Simulation summary

Q: What does PBEsol+SOC give for Zn2AgTi [Fm-3m, no. 225] (at the lattice parameters of ZrAgZn2)?
A: The calculated E_gap is 0.00 eV.

Q: What does DFT-HSE06 give for CuAuAgIn [I-4m2]?
A: The calculated E_gap is 0.00 eV.

Q: What does rev-vdW-DF2 give for GaAl2As2P [Cm]?
A: The calculated E_gap is 1.42 eV.

Q: What does HSEsol give for AuAg [Pmma, no. 51]?
A: The calculated E_gap is 0.00 eV.

Q: What does GW (G₀W₀@PBEsol) give for Al2O3 [C2/m]?
A: The calculated E_gap is 7.24 eV.
Experiment gives Al2O3 (α, R-3c) a band gap of 8.8 eV (direct).

Q: What does DFT-HSE06 give for AlMoNb2C2 [P63mc, no. 186]?
A: The calculated E_gap is 0.00 eV.

Task: estimate the DFT-PBEsol result for Pd2Rb3KH4 [Amm2, no. 38].
Answer: calculated E_gap 0.91 eV

Q: What does DFT-PBEsol give for Pb2MgS3 [Immm, no. 71]?
A: The calculated E_gap is 0.57 eV.

Q: What does HISS give for LiMnCl6 [C2/m]?
A: The calculated E_gap is 1.53 eV.

Q: What does DFT-HSE06 give for CuCo2Nb [Fm-3m, no. 225] (biaxially strained by -1.5% in the (001) plane)?
A: The calculated E_gap is 0.00 eV.

Q: What does LAK give for GaNi2Pd [P4/mmm, no. 123]?
A: The calculated E_gap is 0.00 eV.

Q: What does HISS give for NbPS [Immm]?
A: The calculated E_gap is 0.00 eV.
Experimentally, it has a band gap of 0 eV (a metal, no gap).